fluorite-type Sn2Pt; PET-OMAD-S (machine-learned potential); bulk modulus B0 93 GPa
3C-GaP, -1% biaxial strain in the (001) plane; GFN1-xTB (tight binding); volume 22.3 Å3/atom; vs experiment: unstrained GaP (F-43m): volume 20.24 Å³/atom (diffraction)